{"formula": "hcp Y", "sg": "P6_3/mmc", "xc": "vdW-DF2", "net magnetic moment μ [μB/atom]": 0.0}
{"formula": "K3Cr2P3S12", "sg": "P21/c", "xc": "AM05", "remark": "it relaxed far from the starting structure; in its own antiferromagnetic order", "net magnetic moment μ [μB/atom]": 0.0}
{"formula": "Heusler Ru2MnSi", "xc": "optB88-vdW", "remark": "in its own antiferromagnetic order", "net magnetic moment μ [μB/atom]": 0.0}
{"formula": "pyrite-type NiS2", "sg": "Pa-3", "xc": "MS2", "remark": "in its own antiferromagnetic order", "net magnetic moment μ [μB/atom]": 0.0}
{"formula": "NiO", "sg": "Fm-3m", "xc": "rVV10", "remark": "in its own antiferromagnetic order", "net magnetic moment μ [μB/atom]": 0.0}
{"formula": "Heusler Rh2MnSn", "xc": "PBE0", "net magnetic moment μ [μB/atom]": 1.3, "experiment": "saturation moment per atom = 0.775 μB (L21, spontaneous magnetisation at 4.2 or 5 K)"}
{"formula": "BaFeSi4O10", "sg": "P4/ncc", "xc": "HSE", "remark": "in its own antiferromagnetic order", "net magnetic moment μ [μB/atom]": 0.0}
{"formula": "C15 ZrCo2", "sg": "Fd-3m", "xc": "GGA-PBEsol", "net magnetic moment μ [μB/atom]": 0.0}
{"formula": "Ni2MnGa intermetallic", "sg": "Fm-3m", "xc": "HSEsol", "net magnetic moment μ [μB/atom]": 1.5, "experiment": "saturation moment per atom = 1 μB (bulk samples)"}
{"formula": "trirutile CoSb2O6", "xc": "optB86b-vdW", "remark": "in its own antiferromagnetic order", "net magnetic moment μ [μB/atom]": 0.0}
{"formula": "Nb3Br8", "sg": "R-3m", "xc": "r2SCAN+D4", "remark": "in its own antiferromagnetic order", "net magnetic moment μ [μB/atom]": 0.0}
{"formula": "barium bismuth iron sulfide (Ba2BiFeS5)", "sg": "Pnma", "xc": "r2SCAN+rVV10", "remark": "in its own antiferromagnetic order", "net magnetic moment μ [μB/atom]": 0.0}
{"formula": "chromium carbide (Cr23C6)", "sg": "Fm-3m", "xc": "GGA-PBE", "net magnetic moment μ [μB/atom]": 0.0}
{"formula": "strontium cobalt oxide (Sr2Co2O5)", "sg": "Ima2", "xc": "PBE+U", "net magnetic moment μ [μB/atom]": 0.2}
{"formula": "CeCoIn5 intermetallic", "sg": "P4/mmm", "xc": "r2SCANh", "remark": "in its own antiferromagnetic order", "net magnetic moment μ [μB/atom]": 0.0}
{"formula": "C16 Zr2Ni", "xc": "DFT-LDA", "net magnetic moment μ [μB/atom]": 0.0}
{"formula": "C15 GdPt2", "xc": "GGA-PBE", "remark": "in its own antiferromagnetic order", "net magnetic moment μ [μB/atom]": 0.0, "experiment": "net moment = 2.33 μB/atom (roughly, by magnetic measurements)"}
{"formula": "Ni3Si", "sg": "Pm-3m", "xc": "vdW-DF3-opt2", "net magnetic moment μ [μB/atom]": 0.0}
{"formula": "tetragonal FeTe", "sg": "P4/nmm", "xc": "optB88-vdW", "remark": "in its own antiferromagnetic order", "net magnetic moment μ [μB/atom]": 0.0}
{"formula": "CdCl2-type CoCl2", "sg": "R-3m", "xc": "r2SCAN0", "remark": "in its own antiferromagnetic order", "net magnetic moment μ [μB/atom]": 0.0}
{"formula": "molybdenum germanide (Mo5Ge3)", "sg": "P6_3/mcm", "xc": "MS2", "net magnetic moment μ [μB/atom]": 0.0}
{"formula": "YGa", "sg": "Cmcm", "xc": "GGA-PBEsol", "net magnetic moment μ [μB/atom]": 0.0}
{"formula": "TlAgSe2", "sg": "P-31m", "xc": "r2SCAN0", "remark": "it relaxed far from the starting structure", "net magnetic moment μ [μB/atom]": 0.0}
{"formula": "MnV2O4", "sg": "Fd-3m", "xc": "PBE0", "net magnetic moment μ [μB/atom]": 0.4, "experiment": "saturation moment per atom = 0.3 μB (spinel, 4.2 K)"}